| formula | symmetry | system | experimental value | method | average volume per atom [Å³ per atom] |
|---|---|---|---|---|---|
| Pb2SnCd2S5 | R3m, rhombohedral | - | - | PET-MAD-S 1.6 (machine-learned potential) | 24 |
| wurtzite GaP | - | +1.6% strain applied along the [11-20] axis | unstrained GaP (F-43m): volume = 20.24 Å³/atom (diffraction) | LDA | 20 |
| HgSTe4 | Pmmn, orthorhombic | - | - | MACE-MPA-0 (machine-learned potential) | 32 |
| zinc-blende CdSe | F-43m, cubic | - | CdSe (P63mc): volume = 28.05 Å³/atom (diffraction) | PET-OMAD-S (machine-learned potential) | 28 |
| LaBi2ScO6 | R3, rhombohedral | - | - | PBE | 16 |
| NaMoSO | R3m, rhombohedral | - | - | PET-OMAD-S (machine-learned potential) | 13 |
| Cu3Au-type Ni3Pt | - | - | - | vdW-DF-C09 | 12 |
| MnFe2Al | R-3m, rhombohedral | under biaxial strain of -2% in the (11-20) plane | - | LDA | 10 |